- diiron arsenide (P4/nmm): DFT (PBEsol) density of electronic states g(E) within roughly 0.4 eV on either side of the Fermi level 0.986 states/eV per atom, DOS spin polarization near E_F -52.64 %, largest local spin magnetic moment μ_spin 2.257 Bohr magnetons; vs observed: ordered moment 1.28 μB (for Fe, neutron diffraction)
- InN (F-43m): mBEEF calculated energy band gap 0.00 eV; vs observed: band gap 0.61 eV (zincblende, direct)
- ordered InP0.6As0.2Sb0.2 (Cm), biaxially strained by +2.25% in the (001) plane: PBE0-1/3 calculated minimum vertical band gap 1.473 eV
- Ta-Rh-Pt compound Ta3RhPt2 (P4/mmm): DFT (PBEsol) volume per atom 15.7 Å3/atom
- SrLaNS (R3m): DFT (r2SCAN) electron effective mass 0.57 m₀
- Au-Ag-Ga compound Au2AgGa (I4/mmm), lattice parameters set to Pt2AgGa values: DFT (r2SCAN) (remark: without LO-TO splitting) top zone-centre optical mode 203 1/cm
- MoRu2Si (P4/mmm): DFT (PBEsol) K_0 298 GPa
- CsK2Au3 (P4/mmm): PET-OMat-S (machine-learned potential) formation enthalpy -0.31 eV/atom
- GaSb3Se4Te2 (R3m): r2SCAN+rVV10 volume per atom 27.4 Å3/atom
- Sr-Zn compound SrZn5 (P6/mmm): HISS volume per atom 18.8 Å3/atom; vs observed: SrZn5 (Pnma): volume 19.59 Å³/atom (diffraction)
- Ba4Ag3AuAs2P2 (Imm2): hybrid DFT (HSE06) (remark: doubtful: it includes the strain energy of another functional's geometry) ΔH_mix relative to Ba2Ag2AsP (P-6m2) and Ba2Au2AsP (P-6m2) 1.185 meV atom⁻¹
- Ta-Hf-Mo-Co compound TaHf2MoCo2 (Fmm2): DFT (PBEsol) volume per atom 15.5 Å3/atom
- Hf-Zr-Li-Zn compound HfZrLiZn (P4mm): PET-OMat-S (machine-learned potential) lowest Γ-point phonon frequency excluding acoustic modes (imaginary reported as negative) 98.14 1/cm
- Ge2MgSe2Te (Immm): r2SCAN+rVV10 volume per atom 23.2 Å3/atom
- Na2Ag3Br5 (C2/m): rev-vdW-DF2 reciprocal of the direction-averaged inverse hole effective mass 0.855 m₀
- Cs2Cd2SnTe4 (C2/m), -2% uniaxial strain along [100]: DFT-LDA volume per atom 34.2 Å3/atom